Au1 In1 Sr1 (P-1, #2); r²SCAN; computed band gap 0.00 eV
C2 Si1 Ti1 (P3m1, #156), P = 3 GPa; DSH; computed band gap 1.91 eV
Al4 Hf1 Ni5 (P4/mmm, #123); HISS+SOC; computed band gap 0.00 eV
InAl4SbP4 (Cm); HSE; computed band gap 1.50 eV
ordered CuGa0.5Al0.5Se2 (I-4, #82), [110]–[001] shear strain: +1.8%; TASK; computed band gap 1.56 eV [lab value: unstrained CuGa0.5Al0.5Se2 (alloy): band gap = 2.21 eV (single crystal, 10 K, from A exciton series, wavelength-modulated reflectivity)]
As1 Ca1 Cd1 Sb1 Sr1 (Cmc2_1, #36); HSE; computed band gap 1.19 eV
Al3 N1 P1 Sb1 (P3m1, #156); HSE; computed band gap 0.00 eV
Cs2 S3 Si1 (C2/m, #12); HISS; computed band gap 4.51 eV
MgGeN2 (R-3m); HSE; computed band gap 3.76 eV [lab value: MgGeN2 (Pna21): band gap = 4.28 eV (film, optical transmittance)]
Ga4TeSeS2 (Cm), +2% biaxial strain in the (100) plane; HSE06+D3(BJ); computed band gap 1.24 eV
hcp ruthenium, uniaxially strained by -1% along [1-100]; LDA (VWN)+SOC; computed band gap 0.00 eV [lab value: unstrained Ru (hexagonal, P63/mmc): band gap = 0 eV (a metal, no gap)]
Cs1 H4 Pd1 Rb1 (Pmmm, #47); HSE; computed band gap 2.91 eV
Ag1 I4 Tl1 (I-4, #82), P = 3 GPa; HISS; computed band gap 1.64 eV
2-manganese tetraphosphide, biaxial ε∥ = -2%, (010) plane; GGA-PBEsol; computed band gap 0.41 eV [lab value: unstrained MnP4 (monoclinic 8-layer (8L), C2/c): band gap = 0.28 eV (single crystal, thermal gap, twice the resistivity activation energy, resistivity vs temperature)]
Hf1 Mo1 N3 V1 (Imm2, #44); GGA-PBEsol; computed band gap 0.00 eV
chalcopyrite beryllium silicon nitride (I-42d, #122); HSE; computed band gap 4.89 eV
Al4 Bi1 P3 (R3m, #160); HSE; computed band gap 0.00 eV
Ba2 Se3 (I4_1md, #109); HSE; computed band gap 1.64 eV
ordered Mg0.5Hg0.5Se0.75Te0.25 (P3m1, #156), (0001) plane strained biaxially by +2%, remaining dimensions unchanged; GW (G₀W₀@HSE06); computed band gap 0.96 eV
C1 Mo2 (P-3m1, #164), (10-10) plane strained biaxially by +1.5%, remaining dimensions unchanged; mBEEF; computed band gap 0.00 eV [lab value: unstrained C1 Mo2 (phase not stated): band gap = 0 eV (a metal, no gap)]
Ag2 Au1 Sn2 (P3m1, #156); r²SCAN; computed band gap 0.00 eV
Al2 Ba1 O7 Sb2 (R32, #155), uniaxially strained by +2.4% along [11-20]; TPSSh; computed band gap 4.18 eV
Ag1 Ca1 Se4 Sr1 Y1 (P2/m, #10); LDA; computed band gap 0.51 eV
Nb10CoRh (C2/m), -3% biaxial strain in the (100) plane; HSE; computed band gap 0.00 eV